{"compound": "ZnBeSeTe", "space_group": "P3m1, #156", "system": "biaxial ε_∥ = +0.75%, (0001) plane", "method": "optB88-vdW", "theoretical E_g^dir [eV]": 1.420}
{"compound": "Ca2HfZrO6", "space_group": "I4/m", "system": "on the lattice of Sr2HfZrO6", "method": "PBEsol", "theoretical E_g^dir [eV]": 3.854}
{"compound": "SnGe3Te4", "space_group": "Pm, #6", "method": "rev-vdW-DF2", "remark": "doubtful: the gap is so narrow that the bands may be crossed or inverted", "theoretical E_g^dir [eV]": 0.438}
{"compound": "Al2SiO5", "space_group": "C2/c", "method": "HSE06@PBE", "theoretical E_g^dir [eV]": 7.941, "experiment": "Al2SiO5 (Pnma): band gap = 9.1 eV (single crystal, XPS valence edge plus core-level electron energy loss onset)"}
{"compound": "AlYN2", "space_group": "R-3m, #166", "method": "HSE06@PBE", "theoretical E_g^dir [eV]": 3.399}
{"compound": "GeSiN2O", "space_group": "Cm", "method": "PBE0", "theoretical E_g^dir [eV]": 5.818}
{"compound": "Sr6N2BiSb", "space_group": "Fm-3m, #225", "method": "HSE06@PBE", "theoretical E_g^dir [eV]": 1.189}
{"compound": "VYMg2O6", "space_group": "Cc, #9", "method": "PBEsol0", "theoretical E_g^dir [eV]": 4.351}